First-principles data

formula	space group	case	functional	computed band gap [eV]	measured
Cu3TaSe2S2	Cmm2	-	PBE	1.72	-
scandium lutetium oxide ScLuO3	P3m1, No. 156	(0001) biaxial strain, ε = +1.6%	HSE06	5.38	-
niobium selenide NbSe2	-	2D sheet, uniaxially strained in-plane by +2.4%, normal to a shortest lattice vector	PBEsol	0.00	-
SnGeSi6	P-42m	at 1.5 GPa	r2SCAN	0.27	-
strontium yttrium indium telluride Sr2YInTe5	Cmc21, No. 36	-	HSE06@PBE	1.49	-
indium bromide InBr	Cmcm, No. 63	-	PBEsol	0.95	band gap 2.13 eV (single crystal, 2 K, wavelength-modulated absorption)
BGa5N4P2	P3m1, No. 156	keeping the Ga5BN4As2 lattice	PBEsol	0.00	-
AlAuSSe	P3m1, No. 156	-	HSE06	0.00	-
ordered NbW0.5Mo0.5S4	Pmm2, No. 25	+2% biaxial strain parallel to (010), zero out-of-plane strain	optB88-vdW	0.00	-
platinum telluride PtTe2	-	2D sheet, +2.25% uniaxial strain along the shortest lattice vector, other dimensions fixed	PBE+SOC	0.40	-
zinc-blende CdTe	F-43m	-	GW (G0W0 from PBE)	1.28	band gap 1.44 eV (298 K)
Al3AsP2	Imm2, No. 44	-	HSE06@PBE	2.16	-
B7InN8	Amm2, No. 38	-	PBE0@PBE	2.52	-
ordered Hf0.2Zr0.8O2	I4/m, No. 87	(100) biaxial strain, ε = +0.5%	HSE06	4.91	-
CuPt-ordered Ga0.5Al0.5As	-	-	GW (G0W0 from PBE)	1.72	-
lithium vanadium oxide Li3VO4	Pmn21, No. 31	+1.6% [010] uniaxial strain	PBE	3.90	unstrained Li3VO4 (Pmn21): optical gap 3.87 eV (single crystal, UV-visible transmission edge)